Simulation summary

NiCu2Zn [P4/mmm], at 12 GPa by GGA-PBE => DOS within ~0.2 eV of E_F 0.267 states/eV per atom, mean Fermi speed 6.582 10⁵ m/s
C3GeSn4 [R3m], ε_biax = +2.4% in the (0001) plane by r2SCAN+rVV10 => DOS within ~0.2 eV of E_F 0.093 states/eV per atom, average in-plane stress (tensile positive) 4.737 GPa
RhTi [Pm-3m], in the FeRh lattice by GGA-PBEsol => DOS within ~0.2 eV of E_F 1.278 states/eV per atom, mean Fermi speed 3.751 10⁵ m/s
1T-PtSe2, ε_biax = -1.5% in the (0001) plane by DFT-LDA => DOS within ~0.2 eV of E_F 0.259 states/eV per atom
O3Ti2 [R-3c], in the V2O3 lattice by PW91 => DOS within ~0.2 eV of E_F 0.510 states/eV per atom
InTe3V [P3m1], +2% biaxial strain in (0001), no Poisson relaxation by DFT-LDA => DOS within ~0.2 eV of E_F 0.665 states/eV per atom, spin polarisation of the electronic states near the Fermi level 94.90 %, maximum local spin moment 2.525 μ_B
W2Mo [P-3m1], -1.5% biaxial strain in the (0001) plane by SCAN => DOS within ~0.2 eV of E_F 0.450 states/eV per atom, mean Fermi speed 8.623 10⁵ m/s
Hf2Ti3N5 [R-3m], +2% biaxial strain in the (0001) plane by r²SCAN => DOS within ~0.2 eV of E_F 0.384 states/eV per atom
tetragonal O3RuSr [I4/mcm], +2.4% biaxial strain in (001), no Poisson relaxation by vdW-DF-cx => DOS within ~0.2 eV of E_F 0.618 states/eV per atom, spin polarisation of the electronic states near the Fermi level -20.96 %, maximum local spin moment 1.095 μ_B [experiment: unstrained O3RuSr (Pnma): ordered moment = 1.4 μB (for Ru, neutron powder diffraction)]
Pt5RuGe2Si [Pm], -1% biaxial strain in the (100) plane by RPBE => DOS within ~0.2 eV of E_F 0.553 states/eV per atom
ordered Hg0.5Zn0.5S [R-3m] by DFT-LDA => DOS within ~0.2 eV of E_F 0.309 states/eV per atom, mean Fermi speed 4.778 10⁵ m/s
CoFeSi4 [R-3m], +2.4% [1-100] uniaxial strain by GGA-PBEsol => DOS within ~0.2 eV of E_F 0.594 states/eV per atom, E_strained − E_unstrained 2.817 meV/atom, axial stress under uniaxial loading (tensile positive) 3.349 GPa
InP [P-6m2] by DFT-LDA => DOS within ~0.2 eV of E_F 0.475 states/eV per atom, mean Fermi speed 8.809 10⁵ m/s, energy per atom referenced to the R-3m structure 254.2 meV/atom
Ni3Cu3Sn2 [Amm2], -0.75% biaxial strain in the (001) plane by optB88-vdW => DOS within ~0.2 eV of E_F 0.512 states/eV per atom
Cu4Ge2Zr3 [P-62m], +1% [1-100] uniaxial strain by GGA-PBEsol => DOS within ~0.2 eV of E_F 0.377 states/eV per atom, E_strained − E_unstrained 0.736 meV/atom, axial stress under uniaxial loading (tensile positive) 1.601 GPa
B2 AuZn [Pm-3m] by DFT-LDA => DOS within ~0.2 eV of E_F 0.216 states/eV per atom
ordered Hf0.25Zr0.5Ti0.25N [Pmm2], ε_biax = +1.5% in the (001) plane by r²SCAN => DOS within ~0.2 eV of E_F 0.361 states/eV per atom, E_strained − E_unstrained 7.808 meV/atom, average in-plane stress (tensile positive) 7.572 GPa
Cu4Ni [C2/m], +1% biaxial strain in (100), no Poisson relaxation by DFT-LDA => DOS within ~0.2 eV of E_F 0.437 states/eV per atom, E_strained − E_unstrained 2.727 meV/atom, average in-plane stress (tensile positive) 4.274 GPa
NbSi4Ti2Zr [Pmmm] by GGA-PBE => DOS within ~0.2 eV of E_F 0.589 states/eV per atom
BPt [P6_3/mmc] by LAK => DOS within ~0.2 eV of E_F 0.404 states/eV per atom, mean Fermi speed 6.389 10⁵ m/s
Ca2GaO6Os [Fm-3m] by GGA-PBEsol (remark: not the ground state) => DOS within ~0.2 eV of E_F 0.326 states/eV per atom, spin polarisation of the electronic states near the Fermi level -7.56 %, Voigt–Reuss–Hill shear modulus 81.41 GPa, isotropic Young's modulus in the Voigt–Reuss–Hill (VRH) scheme 212.0 GPa, second-order elastic constant C11 311.5 GPa, second-order elastic constant C12 112.0 GPa
ordered Ta0.5Nb0.5N [Pmm2] by SCAN => DOS within ~0.2 eV of E_F 0.044 states/eV per atom
BP [Fm-3m] by DFT-LDA => DOS within ~0.2 eV of E_F 0.377 states/eV per atom, mean Fermi speed 10.72 10⁵ m/s, energy difference ΔE with respect to the zincblende phase 1045 meV/atom
ordered AlTe0.5S0.5 [Fmmm], pressure: 3 GPa by SCAN => DOS within ~0.2 eV of E_F 0.114 states/eV per atom
As4Co4SrZr [C2/m], in the ferromagnetic phase by GGA-PBE => DOS within ~0.2 eV of E_F 0.526 states/eV per atom, spin polarisation of the electronic states near the Fermi level -5.48 %, maximum local spin moment 0.685 μ_B
ordered W0.5Mo0.5 [R-3m] by WC => DOS within ~0.2 eV of E_F 0.779 states/eV per atom
Ni3Fe [Pmmn], +1.5% shear strain between [100] and [001] by GGA-PBEsol => DOS within ~0.2 eV of E_F 0.862 states/eV per atom, spin polarisation of the electronic states near the Fermi level -62.94 %, maximum local spin moment 2.712 μ_B, E_strained − E_unstrained 0.599 meV/atom, shear stress 1.209 GPa [experiment: unstrained Ni3Fe (phase not stated): ordered moment = 2.97 μB (for Fe, ordered alloy, order about 0.9 assumed, neutron diffraction)]
Cu by DFT-LDA => DOS within ~0.2 eV of E_F 0.299 states/eV per atom, mean Fermi speed 10.87 10⁵ m/s
MnS [P6_3/mmc], pressure: 2 GPa by rSCAN => DOS within ~0.2 eV of E_F 0.591 states/eV per atom, spin polarisation of the electronic states near the Fermi level -26.44 %, maximum local spin moment 2.299 μ_B [experiment: MnS (α, Fm-3m) at ambient pressure: ordered moment = 5 μB (for Mn, 4.2 K)]
SrHfB4C4 [P4/m] by revPBE => DOS within ~0.2 eV of E_F 0.089 states/eV per atom
CdSnSbBi [R3m], +1.5% biaxial strain in the (0001) plane by GGA-PBEsol => DOS within ~0.2 eV of E_F 0.181 states/eV per atom, E_strained − E_unstrained 3.884 meV/atom, average in-plane stress (tensile positive) 1.208 GPa
Ru3W2 [R-3m] by revTPSS => DOS within ~0.2 eV of E_F 1.184 states/eV per atom